First-principles data

Formula  Symmetry  System  observed  Method  Remark  Result
Si$_2$CGe  P3m1  -  -  WC  -  density of states within about 0.2 eV of the Fermi level 0.222 states/eV per atom; mean Fermi velocity 4.906 10⁵ m/s
Mo6PtAl  Pm-3  -  -  DFT (LDA)  -  density of states within about 0.2 eV of the Fermi level 0.518 states/eV per atom
VO$_2$  -  freestanding sheet  -  PW91  doubtful  density of states within about 0.2 eV of the Fermi level 0.552 states/eV per atom; largest spin moment on one atom 1.075 μB
FeBiO$_3$  R3c  -1.5% (0001) biaxial strain  unstrained FeBiO3 (rhombohedrally distorted perovskite, R3c): ordered moment = 4.11 μB (single crystal, for Fe)  DFT-PBEsol  not the ground state  density of states within about 0.2 eV of the Fermi level 0.577 states/eV per atom; spin polarisation near the Fermi level -63.34 %; largest spin moment on one atom 2.516 μB; energy relative to the unstrained cell 4.313 meV/atom; mean in-plane stress, positive in tension -4.088 GPa
Co$_3$Fe$_3$Si$_2$  R3m  -0.5% (0001) biaxial strain  -  BLYP  -  density of states within about 0.2 eV of the Fermi level 0.515 states/eV per atom; spin polarisation near the Fermi level -18.21 %; largest spin moment on one atom 2.708 μB
SnCoCuPd  F-43m  at 5 GPa  -  DFT-PBEsol  -  density of states within about 0.2 eV of the Fermi level 1.180 states/eV per atom; mean Fermi velocity 2.687 10⁵ m/s; spin polarisation near the Fermi level -64.93 %; largest spin moment on one atom 1.155 μB
Ru4CuAl5  P-6m2  on the lattice of Ag4CuAl5  -  DFT-PBE  -  density of states within about 0.2 eV of the Fermi level 0.690 states/eV per atom
BiTh$_2$PTe$_2$  P-4m2  -  -  LAK  -  density of states within about 0.2 eV of the Fermi level 0.379 states/eV per atom
In$_5$N$_2$Sb$_3$  I-4m2  +0.8% (001) biaxial strain  -  DFT-PBE  -  density of states within about 0.2 eV of the Fermi level 0.360 states/eV per atom; energy relative to the unstrained cell 0.374 meV/atom; mean in-plane stress, positive in tension 0.327 GPa
Bi$_2$MnCa  P4/nmm  under +4.5% shear between [110] and [001]  unstrained Bi2MnCa (P4/nmm): ordered moment = 3.68 μB (single crystal, for Mn, 50 K, single-crystal neutron diffraction)  DFT (r2SCAN)  not the ground state  density of states within about 0.2 eV of the Fermi level 0.541 states/eV per atom; spin polarisation near the Fermi level -26.17 %; largest spin moment on one atom 4.130 μB
RhNiAs  P4/nmm  -  -  DFT-PBE  -  density of states within about 0.2 eV of the Fermi level 0.193 states/eV per atom
NbP  P6$_3$/mmc  initial structure: wurtzite  -  DFT (r2SCAN)  doubtful  density of states within about 0.2 eV of the Fermi level 0.505 states/eV per atom; mean Fermi velocity 4.420 10⁵ m/s
In$_2$Pt  Fm-3m  -  -  DFT (r2SCAN)  -  density of states within about 0.2 eV of the Fermi level 0.364 states/eV per atom; mean Fermi velocity 11.90 10⁵ m/s; shear modulus (Hill average) 31.32 GPa; Young's modulus (Hill average) 85.66 GPa; elastic constant C11 145.9 GPa; elastic constant C12 88.45 GPa
PdFe  Pm-3m  -  PdFe (P4/mmm): ordered moment = 2.9 μB (for Fe, neutron diffraction)  WC  not the ground state  density of states within about 0.2 eV of the Fermi level 1.441 states/eV per atom; mean Fermi velocity 2.776 10⁵ m/s; spin polarisation near the Fermi level -84.46 %; largest spin moment on one atom 3.075 μB
ReHfS$_2$Se$_2$  P-6m2  +2.4% biaxial strain parallel to (0001), zero out-of-plane strain  -  DFT (LDA)  -  density of states within about 0.2 eV of the Fermi level 0.418 states/eV per atom
Al$_2$YKSb$_2$  Pmm2  at 3 GPa  -  DFT-PBEsol  doubtful  density of states within about 0.2 eV of the Fermi level 0.349 states/eV per atom
AsAlNSb  P3m1  -  -  DFT-PBEsol  -  density of states within about 0.2 eV of the Fermi level 0.286 states/eV per atom
TeMoN$_2$Br$_2$  P-6m2  -  -  DFT (LDA)  doubtful  density of states within about 0.2 eV of the Fermi level 0.483 states/eV per atom; largest spin moment on one atom 0.001 μB
BiGaFe$_3$Mn$_3$  P-6m2  uniaxial strain ∥ [0001]: -2%  -  AM05  -  density of states within about 0.2 eV of the Fermi level 0.898 states/eV per atom; spin polarisation near the Fermi level 11.48 %; largest spin moment on one atom 2.121 μB
TaMoAs$_3$  C2/m  uniaxial strain ∥ [100]: -0.5%  -  PW91  -  density of states within about 0.2 eV of the Fermi level 0.420 states/eV per atom
CoAl5  P2/m  -1% biaxial strain in the (001) plane  -  DFT-PBE  -  density of states within about 0.2 eV of the Fermi level 0.373 states/eV per atom; energy relative to the unstrained cell 1.556 meV/atom; mean in-plane stress, positive in tension -1.679 GPa
TiTe$_2$  -  freestanding sheet  -  RPBE  -  density of states within about 0.2 eV of the Fermi level 0.459 states/eV per atom
cubic RuSrO$_3$  -  -  RuSrO3 (perovskite, Pnma): ordered moment = 1.4 μB (for Ru, neutron diffraction)  DFT (LDA)  not the ground state  density of states within about 0.2 eV of the Fermi level 0.799 states/eV per atom; spin polarisation near the Fermi level 12.72 %; largest spin moment on one atom 0.748 μB
Pb$_2$AsTaO$_6$  P4/mmm  at 8 GPa  -  DFT-PBE  -  density of states within about 0.2 eV of the Fermi level 0.071 states/eV per atom